When Al2CuO4 [Fd-3m] is calculated with r2SCAN (remark: doubtful: the cell's symmetry or starting geometry may have kept it from a lower structure), the N(E) within ~0.4 eV of EF is 0.426 states/eV per atom.
We ran r2SCAN on Br2I4Na2Th [C2/m] (remark: doubtful) and found that its hole effective mass (harmonic mean over directions) is 1.778 m0.
We ran AM05 on HgMg3O4 [Imm2] and found that its calculated bandgap is 0.8 eV.
When CaO3Pd [C2/m] is calculated with r2SCAN, the minimum optical phonon frequency ω_min at the Γ point (imaginary modes negative) is -96.90 cm^-1, the mean high-frequency relative permittivity is 5.752 and the directionally averaged long-wavelength refractive index is 2.398.
We ran PBEsol on Hf2SbTi [P4/mmm] and found that its longitudinal sound speed in the polycrystalline material is 4.247 km s⁻¹, its shear sound speed (polycrystalline) is 2.280 km s⁻¹ and its Debye temperature from elastic constants is 279.5 K.
We ran r2SCAN on Bi2InTl [I-42d] (remark: without LO-TO splitting) and found that its highest optical phonon frequency at Γ is 139 cm^-1.
When CsBiN [C2/m] (+2% biaxial strain in the (010) plane) is calculated with PBEsol, the N(E) within ~0.2 eV of EF is 0.574 states/eV per atom, the strain energy Es is 1.658 meV atom⁻¹ and the mean in-plane stress σ∥ (positive = tensile) is 0.332 GPa.
When BeO2Rb2 [I4/mmm] (on the lattice of K2BeO2) is calculated with HSEsol, the calculated bandgap is 4.4 eV.
We ran PET-MAD-S 1.6 (machine-learned potential) on AuCuInY [Imm2] and found that its ω_max(Γ) of the simulation cell is 168.5 cm^-1.
We ran HSE06 on BiFO [R-3m] (on the lattice of ErOF) and found that its calculated minimum vertical band gap is 4.458 eV. In experiments on unstrained BiFO (matlockite (PbFCl) type, P4/nmm), the band gap is 3.6 eV.
We ran PBEsol on B4N3P [Pm] and found that its static dielectric constant is 9.
When TiMo5 [P-1] is calculated with HSE12s, the N(E) within ~0.4 eV of EF is 0.466 states/eV per atom.
We ran GW (G₀W₀@r2SCAN) on Mg4SeTe3 [R3m] (-2.4% biaxial strain in the (0001) plane, other dimensions held) and found that its calculated minimum vertical band gap is 3.567 eV.
When Cs2HgClBr3 [Immm] (+1% biaxial strain in the (100) plane, other dimensions held) is calculated with HSE06, the calculated bandgap is 2.2 eV.
We ran HSE06 on IrNaS2 [R-3m] and found that its atomic volume is 18 Å³/atom.
When Sr2Fe2OS2F2 [I4/mmm] is calculated with r2SCAN, the a-axis lattice constant is 4.018 angstrom, the length of lattice vector c is 18.05 angstrom, the D_calc is 4.617 g/cm^3 and the average nearest-neighbor distance is 2.347 angstrom. When Sr2Fe2OS2F2 (I4/mmm) is measured, a = 4.04, c = 17.998 Å (293 K, diffraction).
When MgV2O6 [C2/m] is calculated with PBEsol, the atomic volume is 13 Å³/atom. In the lab, it shows a volume of 11.28 Å³/atom (diffraction).
When CLiLu [F-43m] is calculated with PBEsol (remark: doubtful), the mean high-frequency relative permittivity is 12.09 and the directionally averaged long-wavelength refractive index is 3.477.
We ran r2SCAN+SOC on In2La3Zn [P4/mmm] and found that its ΔHf is -0.5 eV atom⁻¹.
When ZnSn [P-6m2] is calculated with rMS-RPBEl, the atomic volume is 22 Å³/atom.
When In2GaAlSb4 [I-42m] is calculated with r2SCAN, the average electron effective mass is 0.04 m0.
When AsCaMgPSr [Cmc2_1] is calculated with EV93, the average electron effective mass is 0.37 m0.
We ran EV93 on CsH2RbTe2 [Pm] and found that its mean high-frequency relative permittivity is 3.069 and its directionally averaged long-wavelength refractive index is 1.752.
We ran r2SCAN+rVV10+SOC on Bi2PbS4 [R-3m] and found that its calculated bandgap is 0.4 eV.